Simulation summary

Task: estimate the B3LYP result for Tl3VS4 (I-43m).
Answer: lattice parameter a 7.854 angstrom
Experimentally, Tl3VS4 (I-43m) has a = 7.497 Å (cubic).

Task: estimate the PBE+U result for h-LuMnO3 (P63cm).
Answer: lattice parameter a 6.113 angstrom and unit-cell parameter c 11.477 angstrom
Experimentally, it has a = 6.046, c = 11.41 Å (hexagonal).

Task: estimate the DFT (PBEsol) result for B2 C1 Lu1 Ni2 (I4/mmm).
Answer: lattice parameter a 3.426 angstrom and unit-cell parameter c 10.475 angstrom
In the lab, it shows a = 3.464, c = 10.631 Å (diffraction).

Task: estimate the HSE06+D3 result for Hg2 O4 S1 (P2/c).
Answer: lattice parameter a 6.252 angstrom, lattice parameter b 4.455 angstrom, unit-cell parameter c 8.457 angstrom and angle between the a and c axes 92.67 °
Experimentally, it has a = 6.28, b = 4.427, c = 8.367 Å (X-ray diffraction, on the paper's own axes).

Q: What does rev-vdW-DF2 give for In4 Se3 (Pnnm)?
A: The lattice parameter a is 12.414 angstrom, the lattice parameter b is 15.318 angstrom and the unit-cell parameter c is 4.148 angstrom.
In the lab, it shows a = 15.287, b = 12.306, c = 4.08 Å (powder X-ray diffraction, on the paper's own axes).

Q: What does r2SCANh give for B1 Bi3 O9 Te1 (P63)?
A: The lattice parameter a is 8.765 angstrom and the unit-cell parameter c is 5.884 angstrom.
Measurements on it find a = 8.751, c = 5.898 Å (293 K, diffraction).

Task: estimate the DFT (PBEsol) result for Bi12 O20 Si1 (I23).
Answer: lattice parameter a 10.072 angstrom
In the lab, it shows a = 10.104 Å (sillenite, single crystal).

Task: estimate the DFT (r2SCAN) result for cubic Hf3N4.
Answer: lattice parameter a 6.708 angstrom
When it is measured, a = 6.702 Å (powder).

Task: estimate the DFT (PBEsol) result for Na2SiO3 (Cmc21).
Answer: lattice parameter a 10.556 angstrom, lattice parameter b 6.101 angstrom and unit-cell parameter c 4.819 angstrom
Experiment gives it a = 10.43, b = 6.02, c = 4.81 Å (diffraction, on the paper's own axes).

Task: estimate the vdW-DF3-opt2 result for Si3 U1 (Pm-3m).
Answer: lattice parameter a 4.020 angstrom
Experimentally, Si3 U1 (Pm-3m) has a = 4.04 Å (AuCu3 type, given as U-U distance).

Q: What does PBE+D3 give for defect chalcopyrite HgGa2S4 (I-4)?
A: The lattice parameter a is 5.525 angstrom and the unit-cell parameter c is 10.263 angstrom.
When it is measured, a = 5.507, c = 10.23 Å (tetragonal).

Q: What does vdW-DF3-opt2 give for magnetite (Fe3O4) (Fd-3m)?
A: The lattice parameter a is 8.314 angstrom.
Experiment gives it a = 8.39 Å (magnetite).

Q: What does r2SCAN-L give for tetragonal CsAuCl3 perovskite (I4/mmm)?
A: The lattice parameter a is 7.459 angstrom and the unit-cell parameter c is 10.954 angstrom.
Experimentally, CsAuCl3 (I4/mmm) has a = 7.495, c = 10.88 Å (tetragonal distorted perovskite, powder X-ray diffraction).

Q: What does r2SCAN+D3 give for Ca2 N1 (R-3m)?
A: The lattice parameter a is 3.571 angstrom and the unit-cell parameter c is 19.082 angstrom.
Experimentally, Ca2 N1 (R-3m) has a = 3.627, c = 18.972 Å (298 K, diffraction).

Task: estimate the DFT (r2SCAN) result for antifluorite Li2S (Fm-3m).
Answer: lattice parameter a 5.697 angstrom
In experiments on it, a = 5.708 Å (antifluorite).

Q: What does B3LYP give for MgTe2O5 (Pbcn)?
A: The lattice parameter a is 7.420 angstrom, the lattice parameter b is 10.831 angstrom and the unit-cell parameter c is 6.051 angstrom.
In the lab, it shows a = 7.239, b = 10.658, c = 5.988 Å (295 K, diffraction, on the paper's own axes).

Task: estimate the PBE0 result for L12-ordered Mn3Ir.
Answer: lattice parameter a 3.911 angstrom
As measured, Mn3Ir (Pm-3m) has a = 3.82 Å (cubic, paramagnetic state).

Q: What does PBE0 give for CdSiP2 chalcopyrite?
A: The lattice parameter a is 5.689 angstrom and the unit-cell parameter c is 10.483 angstrom.
Experimentally, it has a = 5.678 Å.

Task: estimate the DFT (LDA) result for α-BeSO4.
Answer: lattice parameter a 4.429 angstrom and unit-cell parameter c 6.864 angstrom
As measured, it has a = 4.493, c = 6.894 Å (tetragonal).

Q: What does optB88-vdW give for AlB2-type CrB2 (P6/mmm)?
A: The lattice parameter a is 2.953 angstrom and the unit-cell parameter c is 3.072 angstrom.
When CrB2 (P6/mmm) is measured, a = 2.969 Å (hexagonal).

Task: estimate the DFT (r2SCAN) result for defect chalcopyrite HgIn2Se4.
Answer: lattice parameter a 5.943 angstrom and unit-cell parameter c 11.661 angstrom
Experiment gives it a = 5.764, c = 11.8 Å (defect chalcopyrite, 298 K).

Q: What does revPBE+D3 give for half-Heusler HfCoSb (F-43m)?
A: The lattice parameter a is 5.984 angstrom.
When HfCoSb (F-43m) is measured, a = 6.04 Å.

Q: What does B3LYP give for O18 Se5 Sr2 V3 (Pnma)?
A: The lattice parameter a is 17.388 angstrom, the lattice parameter b is 10.784 angstrom and the unit-cell parameter c is 9.191 angstrom.
As measured, it has a = 16.921, b = 10.644, c = 9.059 Å (293 K, diffraction, on the paper's own axes).

Task: estimate the r2SCAN+D4 result for AgPd(IO3)3 (P-1).
Answer: lattice parameter a 7.224 angstrom, lattice parameter b 7.992 angstrom, unit-cell parameter c 8.551 angstrom, lattice angle α 63.14 °, angle between the a and c axes 76.23 ° and γ 82.35 °